Calculated properties

Crystal; Space group; System; Functional; Remark; Result; experimental value
trigonal SrScAg2Ga2; #164; uniaxial strain ∥ [0001]: +2.25%; SevenNet-0 (machine-learned potential); -; atomic volume 23.3 A^3/atom; -
triclinic PdS2Br6; #2; -; optB88-vdW; doubtful; harmonic mean of the directional hole effective masses 1.347 m0; -
triclinic C8H14O4; #1; at a pressure of 1.5 GPa; PBEsol+D3; doubtful; harmonic mean of the directional hole effective masses 3.220 m0; -
trigonal BiSb5Te9; #156; -; BEEF-vdW; -; bulk elastic modulus 22 GPa; -
rhombohedral NbP6O12; #148; biaxially strained by +2.4% in the (0001) plane; rev-vdW-DF2; -; atomic volume 15.1 A^3/atom; -
Pb2HgSnTe4; P2/m; -; N12; -; DOS within ~0.2 eV of E_F 0.251 states/eV per atom; -
Co2AgCu; P4mm; -; DFT-PBEsol; -; atomic volume 12.3 A^3/atom; -
monoclinic Ca8Ni3Pt; #6; -; DFT (r2SCAN); -; "length of lattice vector a 5.966 Å; b 4.046 Å; cell length c 14.57 Å; density 3.266 g/cm³; mean nearest-neighbour (NN) spacing 2.747 Å; β (conventional cell) 90.05 °"; -
tetragonal MnFe2In; #123; -; DFT (r2SCAN); without LO-TO splitting; maximum zone-center phonon frequency (no LO-TO splitting) 266 cm⁻¹; -
tetragonal TiCrN; #129; -; SCAN; -; DOS within ~0.2 eV of E_F 0.574 states/eV per atom; -
tetragonal PdAuSb4; #123; -; DFT-PBEsol; -; atomic volume 24.6 A^3/atom; -
tetragonal CuAl3P2S2; #115; -; PBEsol+U+SOC; -; softest optical mode frequency at q = 0 (negative if unstable) 81.81 cm⁻¹; -
tetragonal Gd3Te2F4; #139; -; DFT (r2SCAN); doubtful: the run may have ended in a false, metastable or unconverged electronic or spin state; net spin moment 2.29 Bohr magnetons per atom; -
tetragonal Ni8Zn; #139; -; SCAN+rVV10; -; net spin moment 0.53 Bohr magnetons per atom; -
orthorhombic Mg3GaSn4; #47; biaxially strained by -0.5% in the (001) plane; DFT-PBEsol; -; "DOS within ~0.2 eV of E_F 0.435 states/eV per atom; strain-induced change in total energy 0.442 meV per atom; mean in-plane stress σ_∥ (positive = tensile) -0.417 GPa"; -
orthorhombic Ti5CrMn6; #71; -; DFT-PBEsol; -; DOS within ~0.4 eV of E_F 0.935 states/eV per atom; -
orthorhombic Zr8Fe3Pt; #21; -; MACE-MPA-0 (machine-learned potential); -; softest optical mode frequency at q = 0 (negative if unstable) 52.98 cm⁻¹; -
zinc blende silicon carbide; -; -; r2SCAN-L; -; calculated E_g 1.67 eV; band gap 2.39 eV (cubic, 300 K)
X2 phase yttrium orthosilicate; -; biaxially strained by -2% in the (001) plane; hybrid DFT (HSE06); -; calculated lowest direct band-gap energy E_dir 6.642 eV; unstrained Y2SiO5 (C2/c): optical gap 6.69 eV (8 K)
trigonal In5GaSb6; #156; -; DFT (r2SCAN); -; heat of formation -0.22 eV atom⁻¹; -
monoclinic Cd2HfZrN4; #10; same cell size and shape as Mg2HfZrN4; DFT-PBEsol; -; "Hill shear modulus 112.0 GPa; VRH Young's modulus 299.6 GPa; ν (Hill average) 0.338; aggregate compressional wave velocity V_P 6.701 km s⁻¹; isotropic aggregate V_S 3.314 km s⁻¹"; -
Hf3O5; C2/c; -; hybrid DFT (HSE06); doubtful: it includes the strain energy of another functional's geometry; heat of formation -3.23 eV atom⁻¹; -
triclinic PtCu4Ni2; #2; -; PET-OMat-S (machine-learned potential); -; heat of formation -0.05 eV atom⁻¹; -
triclinic C3H5N9; #2; biaxially strained by -1.5% in the (001) plane; HSE06+D3; -; "length of lattice vector a 4.814 Å; b 5.792 Å; cell length c 12.30 Å; density 1.686 g/cm³; mean nearest-neighbour (NN) spacing 1.186 Å; minimum distance from N to its nearest neighbors 1.018 Å"; -
C4H12Br4FeP; F-43m; +2% biaxial strain in the (001) plane; DSH; -; largest local magnetic moment (spin contribution) 4.364 Bohr magnetons; -
tetragonal Sr2STe; #129; -; DFT-PBEsol; doubtful: the cell is unstable against strain in DFT; "second-order elastic constant C11 -100.6 GPa; second-order elastic constant C12 171.5 GPa; second-order elastic constant C13 18.86 GPa; second-order elastic constant C33 51.92 GPa; second-order elastic constant C44 1.81 GPa"; -
Mg2AsN3; Cmc21; -; DFT (r2SCAN); -; effective mass of electrons 0.29 m0; -
MnFeSe2; P-4m2; +3% uniaxial strain along [001], other dimensions held; r2SCAN+D3(BJ); -; "DOS within ~0.2 eV of E_F 0.485 states/eV per atom; average electron speed at the Fermi level 3.470 10⁵ m/s; near-E_F spin polarization -2.32 %; largest local magnetic moment (spin contribution) 2.807 Bohr magnetons; strain-induced change in total energy 2.100 meV per atom; applied uniaxial stress (σ > 0 for tension) 1.150 GPa"; -
tetragonal Ga3Al2As5; #119; uniaxial strain ∥ [100]: +3%; TPSS; -; "harmonic mean of the directional hole effective masses 0.138 m0; strain-induced change in total energy 6.589 meV per atom; applied uniaxial stress (σ > 0 for tension) 2.996 GPa"; -
monoclinic Ag2LaSbTe3S; #6; -; DFT (r2SCAN); -; mean radius of the first coordination shell around the silver site 2.984 Å; -
monoclinic In2AlP3; #12; -; DFT-PBEsol; -; average distance from the P site to its 8 nearest neighbors 2.844 Å; -
trigonal W2VSe4Te2; #156; biaxially strained by -1% in the (0001) plane; PBEsol+DMFT; -; "maximum long-time d-shell magnetic moment in the paramagnetic phase 0.918 Bohr magnetons; instantaneous d-shell moment (maximum over sites) 2.087 Bohr magnetons; quasi-particle mass in units of the bare band mass 1.651"; -